First-principles data

Calculations on WP2 (C2/m) with LDA yield a mean density of states in a window of roughly ±0.2 eV centred on EF of 0.293 states/eV per atom.
Calculations on InAlP2 (P-4m2) (-3% biaxial strain in the (100) plane) with r²SCAN (remark: doubtful) yield a mean high-frequency relative permittivity of 8.296 and a direction-averaged n(0) of 2.880. In experiments on InAlP2 (alloy, F-43m), the refractive index is 2.9251 (film, at 1735.21 nm, spectroscopic ellipsometry at 1.735 µm).
With r²SCAN, we obtain for Al2Te5 (I4/m, tetragonal) a highest phonon frequency at q = 0 for the cell used in the calculation of 347.9 cm^-1.
Calculations on CaO (F-43m, cubic) with PET-OMAD-S (machine-learned potential) yield an average κL at 300 K of 42.27 W/(m·K) and an average lattice thermal conductivity of the isotopically pure crystal at 300 K of 43.44 W/(m·K). Measurements on CaO (Fm-3m) find a thermal conductivity of 14 W/(m K) (ceramic, pore-free).
Calculations on RbNaTeCl6 (P312, trigonal) (ε_[1-100] = -1.2%, uniaxial) with GGA-PBEsol yield an E_strain of 0.128 meV atom⁻¹ and a stress along the uniaxial loading direction (positive for tension) of -0.100 GPa.
With r²SCAN+SOC, we obtain for Ba2ZnSi (R3m, rhombohedral) (using the Ba2AuSi cell parameters) a mean density of states in a window of roughly ±0.2 eV centred on EF of 0.690 states/eV per atom and a mean Fermi speed of 2.404 10⁵ m/s.
With GGA-PBEsol, we obtain for Ta3W6NbNi2 (Immm) (on the lattice of Ta3W6NbMo2) (remark: without LO-TO splitting) a maximum zone-center phonon frequency (no LO-TO splitting) of 234 cm^-1.
With GGA-PBEsol, we obtain for Bi2Sn3As6 (R3m) a B0 of 57 GPa.
Calculations on Cr2IrAu5 (I4/mmm, tetragonal) with PBEsol+DMFT yield a largest screened d-shell local moment in the paramagnetic phase of 4.307 Bohr magnetons and a largest instantaneous d-shell magnetic moment of 4.398 Bohr magnetons.
Calculations on Sb4GaNAs4 (I-4, tetragonal) with AM05 yield a mean atomic volume of 23.6 A^3/atom.
With HSE06, we obtain for Al2NP (R3m) (at 7.5 GPa) a computed VBM–CBM gap of 0.33 eV.
Calculations on RbIF6 (R-3, rhombohedral) (using the CsIF6 cell parameters) with r²SCAN yield a minimum optical phonon frequency ω_min at the Γ point (imaginary modes negative) of -88.89 cm^-1, a mean high-frequency relative permittivity of 2.186, a direction-averaged n(0) of 1.478 and a double refraction (ne − no) of 0.022.